First-principles data

## Ni2HfO4 [P1]
r2SCAN+U results
formation energy per atom: -2.29 eV atom⁻¹

## GaCuO3 [P2_1/m]
DFT-r2SCAN results
formation energy per atom: -1.24 eV atom⁻¹

## SnCa2SiTe6 [Pbam]
DFT-r2SCAN results
formation energy per atom: -0.80 eV atom⁻¹

## Cu2YSi [P3m1]
DFT-r2SCAN results
formation energy per atom: -0.53 eV atom⁻¹

## CrCoLi2O4 [R-3m]
r2SCAN+U results
formation energy per atom: -2.05 eV atom⁻¹

## FeY2S5 [I4/mmm]
r2SCAN+rVV10 results
formation energy per atom: -1.41 eV atom⁻¹

## Ag7Pd21Si12 [P-1], no spin
DFT-r2SCAN results
formation energy per atom: -0.51 eV atom⁻¹

## IrCuO3 [Fd-3m]
DFT-r2SCAN results
formation energy per atom: -0.55 eV atom⁻¹

## Zn2ZrO4 [Pc]
DFT-r2SCAN results
formation energy per atom: -2.50 eV atom⁻¹

## RuZr2O6 [P1]
DFT-r2SCAN results
formation energy per atom: -2.81 eV atom⁻¹

## Sc3FeMn2ZnNa3O10 [Cm]
DFT-r2SCAN results
formation energy per atom: -2.52 eV atom⁻¹

## HfV6Rh [P1]
DFT-r2SCAN results
formation energy per atom: -0.21 eV atom⁻¹

## Mg7Mn5V4O16 [P-4m2]
DFT-r2SCAN results
formation energy per atom: -2.42 eV atom⁻¹

## Ni2Pt3 [P4/m]
DFT-r2SCAN results
formation energy per atom: -0.10 eV atom⁻¹

## OsMg2TlO6 [P-1]
DFT-HSE06 results
formation energy per atom: -1.58 eV atom⁻¹

## Te2SO3 [P1]
r2SCAN+rVV10 results
formation energy per atom: -0.85 eV atom⁻¹

## CaS [P63/mmc]
DFT-r2SCAN results
formation energy per atom: -2.30 eV atom⁻¹
experimental value: CaS (Fm-3m): formation enthalpy = -480 kJ/mol (298 K)

## CoNi2O3 [P6_3/mmc]
r2SCAN+U results
formation energy per atom: -1.20 eV atom⁻¹

## Sn2Cr2S5 [Pc]
r2SCAN+rVV10 results
formation energy per atom: -0.78 eV atom⁻¹

## FeLi2F4 [Cmcm]
r2SCAN+U results
formation energy per atom: -2.85 eV atom⁻¹

## Sr2NaAsI2 [Pmmn]
DFT-r2SCAN results
formation energy per atom: -1.60 eV atom⁻¹

## NaCaAlIrO6 [P4/n]
DFT-r2SCAN results
formation energy per atom: -2.10 eV atom⁻¹

## Bi2S3 [R-3m]
r2SCAN+rVV10 results
formation energy per atom: -0.42 eV atom⁻¹
experimental value: Bi2S3 (orthorhombic, Pnma): formation enthalpy = -143.1 kJ/mol (298 K)

## GaTiN2 [R3m]
DFT-r2SCAN results
formation energy per atom: -1.20 eV atom⁻¹

## CoZrRuO6 [P21/c]
r2SCAN+U results
formation energy per atom: -1.97 eV atom⁻¹

## Ga3Fe2Mn4 [P-3m1]
DFT-r2SCAN results
formation energy per atom: -0.13 eV atom⁻¹

## GaZn3N3 [Cm]
DFT-r2SCAN results
formation energy per atom: -0.09 eV atom⁻¹

## Cu7GaCr6O14 [R-3]
r2SCAN+U results
formation energy per atom: -1.74 eV atom⁻¹

## HgGe2Bi2 [P-3m1]
r2SCAN+rVV10 results
formation energy per atom: 0.18 eV atom⁻¹

## SrZr2O5 [Cmmm]
DFT-r2SCAN results
formation energy per atom: -3.58 eV atom⁻¹

## Ta7C [P-1]
DFT-r2SCAN results
formation energy per atom: -0.22 eV atom⁻¹

## ZrYAsS5 [P2_1]
r2SCAN+rVV10 results
formation energy per atom: -1.45 eV atom⁻¹